With an optimally tuned hybrid with spin-orbit coupling, we obtain for SnRb2Te5 (I4/mcm, tetragonal) a computed band gap of 1.05 eV.

With G0W0 with spin-orbit coupling, we obtain for Y2CI2 (P-3m1) a computed band gap of 1.29 eV.

Calculations on Cu2HgSnTe3S (Cm) with hybrid DFT (HSE06) yield a computed band gap of 0.37 eV.

With hybrid DFT (HSE06), we obtain for BaInF5 (P21/c) a computed band gap of 7.23 eV.

Calculations on Zn5Se4S (R3m) with an optimally tuned hybrid with spin-orbit coupling yield a computed band gap of 3.04 eV. As measured, ZnS0.2Se0.8 (P63mc) has a band gap of 2.84 eV (nanostructure, UV-vis absorption edge).

Calculations on V4CaO9 (P4/n, tetragonal) with r²SCAN+U yield a computed band gap of 2.33 eV.

With hybrid DFT (HSE06), we obtain for ZnCu2Sr2O2S2 (I4/mmm, tetragonal) a computed band gap of 2.27 eV. When it is measured, the band gap is 2.7 eV.

With hybrid DFT (HSE06), we obtain for YTaAs2O12Se (Cc, monoclinic) a computed band gap of 4.91 eV.

Calculations on B3 BeTe with an optimally tuned hybrid with spin-orbit coupling yield a computed band gap of 2.78 eV. As measured, it has a band gap of 2.8 eV.

With DD-RSH-CAM with spin-orbit coupling, we obtain for KAsSe2 (Cc, monoclinic) a computed band gap of 2.83 eV.

With r²SCANh, we obtain for Ba15SrZr12Ti4O48 (Cm) a computed band gap of 4.08 eV.

Calculations on Ir3Rh2 (I4/mmm, tetragonal) with DFT (r2SCAN) yield a computed band gap of 0.00 eV.

With r²SCAN+U, we obtain for MoO3 (P-62m) a computed band gap of 4.03 eV. Measurements on MoO3 (orthorhombic alpha-MoO3, Pnma) find a band gap of 3.2 eV.

With DD-RSH-CAM with spin-orbit coupling, we obtain for UPb2O5 (C2/c, monoclinic) a computed band gap of 3.67 eV.

With hybrid DFT (HSE06), we obtain for cubic AlLaO3 (Pm-3m, cubic) a computed band gap of 4.86 eV. In the lab, AlLaO3 (amorphous) shows a band gap of 5.6 eV.

With HSE06+D3, we obtain for AlZnSbTe (Pmn2_1, orthorhombic) a computed band gap of 2.14 eV.

With hybrid DFT (HSE06), we obtain for SnMgCs2Te4 (I-42m, tetragonal) a computed band gap of 1.84 eV.

Calculations on fergusonite LaNbO4 (C2/c) with hybrid DFT (HSE06) yield a computed band gap of 5.33 eV. Experiment gives it a band gap of 4.35 eV (monoclinic fergusonite, powder, UV-vis diffuse reflectance).

With hybrid DFT (HSE06), we obtain for RhBO3 (R-3c) a computed band gap of 3.14 eV.

Calculations on Sc7In24SbS48 (R3) with r²SCANh yield a computed band gap of 1.64 eV.

Calculations on V5K3O14 (P31m, trigonal) with DFT (r2SCAN) yield a computed band gap of 2.44 eV.

Calculations on BeSiAsP (Cc, monoclinic) with r²SCANh yield a computed band gap of 1.80 eV.

Calculations on Lu2Mo3O12 (Pbcn) with DFT (r2SCAN) yield a computed band gap of 4.40 eV.

Calculations on AlMgLa3SrO8 (Amm2, orthorhombic) with hybrid DFT (HSE06) yield a computed band gap of 4.17 eV.